{"formula": "LiFe(O2)2", "sg": "P42/n", "xc": "HSE", "formation energy [eV/atom]": -0.83}
{"formula": "Mo5P3S2", "sg": "P-6m2", "xc": "GGA-PBE", "bulk modulus [GPa]": 211}
{"formula": "disodium metasilicate", "sg": "C2/m", "xc": "r²SCAN", "formation energy [eV/atom]": -2.31, "experiment": "Na2SiO3 (Cmc21): formation enthalpy -1526 kJ/mol (298 K)"}
{"formula": "NbCo4Pt5", "sg": "Pmmm", "xc": "r²SCAN", "largest atomic moment [μB]": 2.33, "magnetisation [T]": 0.71, "size of the spin polarisation at Fermi level [%]": 60, "lead of parallel spins over the best other order [meV per magnetic atom]": 29}
{"formula": "Zr2Be3Si", "sg": "P63/mmc", "xc": "GGA-PBE", "volume [Å³/atom]": 13.6}
{"formula": "Hf2N2S", "sg": "P63/mmc", "xc": "r²SCAN", "formation energy [eV/atom]": -2.01}
{"formula": "dicopper selenide", "sg": "P43212", "xc": "HSE", "volume [Å³/atom]": 17.0, "experiment": "Cu2Se (F-43m): volume 16.60 Å³/atom (diffraction)"}
{"formula": "CsFeSnTe3", "sg": "Fmmm", "xc": "r2SCAN+rVV10", "density [g/cm³]": 5.22, "energy above competing phases [meV/atom]": 54, "cohesive energy [eV/atom]": 3.27, "states at Fermi level [per eV per atom]": 0.16}
{"formula": "BiB3S4Cl", "sg": "P-1", "xc": "r2SCAN+rVV10", "formation energy [eV/atom]": -0.55}
{"formula": "C10H10O4S2", "sg": "P-1", "xc": "r2SCAN+D4", "volume [Å³/atom]": 10.6, "experiment": "volume 10.29 Å³/atom (296 K, diffraction)"}
{"formula": "Ca2Ir2Si", "sg": "C2/c", "xc": "GGA-PBE", "density [g/cm³]": 7.96, "energy above competing phases [meV/atom]": -80, "cohesive energy [eV/atom]": 5.33, "states at Fermi level [per eV per atom]": 0.25}
{"formula": "HfPtAl", "sg": "P63mc", "xc": "r²SCAN", "volume [Å³/atom]": 17.6}
{"formula": "CsMgPdF5", "sg": "Pnma", "xc": "r2SCAN+rVV10", "density [g/cm³]": 4.74, "energy above competing phases [meV/atom]": 20, "cohesive energy [eV/atom]": 4.23}
{"formula": "Ba2FeZrO6", "sg": "Fm-3m", "xc": "r2SCAN+U", "calculated band gap [eV]": 0.00}
{"formula": "Sr2Eu2Sb2O", "sg": "I4/mmm", "xc": "GGA-PBEsol", "energy to lift an f electron into the empty bands, in the Hubbard-I limit [eV]": 1.2}
{"formula": "KNaCoO3", "sg": "P21", "xc": "HSE", "calculated least direct gap [eV]": 3.11, "density [g/cm³]": 2.89}